First-principles data

1. Rb2SiF6 in Fm-3m: r2SCAN+rVV10, at 300 K with vibrations vibrationally corrected r²SCAN volume at 300 K 16.55 Å³/atom
2. Y₆Bi₂Se₅S₇ in Pm: r2SCAN+D4, at 300 K with vibrations vibrationally corrected r²SCAN volume at 300 K 28.38 Å³/atom
3. behierite (tantalum borate): r2SCAN, at 300 K with vibrations vibrationally corrected r²SCAN volume at 300 K 8.92 Å³/atom; vs experiment: volume 8.82 Å³/atom (diffraction)
4. MnP2O6 in I-42m: r2SCAN, at 300 K with vibrations vibrationally corrected r²SCAN volume at 300 K 20.37 Å³/atom; vs experiment: MnP2O6 (C2/c): volume 12.59 Å³/atom (diffraction)
5. LuO(OH) in Pmn21: r2SCAN+D4, at 300 K with vibrations vibrationally corrected r²SCAN volume at 300 K 10.84 Å³/atom